Simulation summary

beta-GaS in P6_3/mmc, 2D sheet, 3L | PBE+D3 | valence band maximum below the vacuum level: 5.86 eV; vs measured: GaS (P63/mmc): ionisation energy 6.5 eV (ultraviolet photoemission in ultrahigh vacuum)